Simulation summary

hexagonal Zr2TiB6 (zirconium titanium boride) [P6/mmm, #191] by r2SCAN -> bulk modulus K 246 GPa
orthorhombic O4 Pb2 Sb1 Tl1 [Pmm2, #25] by r²SCAN+rVV10 -> bulk modulus K 34 GPa
hexagonal Pd6Sn2Si (palladium tin silicide) [P-62m, #189] by r2SCAN -> bulk modulus K 156 GPa
cubic Ru-V-In compound Ru2VIn [Fm-3m, #225] by r2SCAN -> bulk modulus K 232 GPa
monoclinic NaNpO4 (sodium neptunium oxide) [C2/m, #12] by r2SCAN -> bulk modulus K 53 GPa
hexagonal Ba1 N4 P2 [P6322, #182] by PBE -> bulk modulus K 144 GPa
Ra3Ac2O6 [P-3m1] by r2SCAN -> bulk modulus K 83 GPa
Zn2W3O8 [R3m] by r2SCAN -> bulk modulus K 160 GPa
Pb2Cu(BO3)2 [C2/m] by r²SCAN+rVV10 -> bulk modulus K 79 GPa
rhombohedral B1 C1 P1 Si1 [R3m, #160] by PBE -> bulk modulus K 180 GPa
hexagonal TaNiSi (tantalum nickel silicide) [P-62m, #189] by r2SCAN -> bulk modulus K 230 GPa
TiAl3-type TaPd3 by r2SCAN -> bulk modulus K 231 GPa
trigonal H3 La2 Se1 [P-3m1, #164] by r2SCAN -> bulk modulus K 74 GPa
monoclinic UO3 (uranium oxide) [P2/m, #10] by r2SCAN -> bulk modulus K 49 GPa
D019 YAl3 by r2SCAN -> bulk modulus K 74 GPa
hexagonal Nd2Zn6Ge3 (neodymium zinc germanide) [P-62m, #189] by PBE -> bulk modulus K 76 GPa
tetragonal Lu-Zr-Rh-Zn compound LuZrRhZn [P4/nmm, #129] by r2SCAN -> bulk modulus K 111 GPa
Cd13Sb10 [P-1] by r²SCAN+rVV10 -> bulk modulus K 50 GPa
orthorhombic LiAu3S2 (lithium gold sulfide) [Pccm, #49] by r²SCAN+rVV10 -> bulk modulus K 51 GPa
hexagonal TiC (titanium carbide) [P63/mmc, #194] by r2SCAN -> bulk modulus K 252 GPa [experiment: TiC (NaCl structure, Fm-3m): bulk modulus = 242 GPa (from elastic constants)]
B4 MgS by r2SCAN -> bulk modulus K 60 GPa [experiment: MgS (Fm-3m): bulk modulus = 78.9 GPa (powder, high-pressure equation of state)]
rhombohedral FeAl2CrO6 (iron aluminum chromium oxide) [R3, #146] by r²SCAN+U -> bulk modulus K 236 GPa
monoclinic K3BiBr6 (potassium bismuth bromide) [P21/c, #14] by r²SCAN+rVV10 -> bulk modulus K 15 GPa
cubic Cr-Os-Be compound CrOs2Be [Fm-3m, #225] by r2SCAN -> bulk modulus K 305 GPa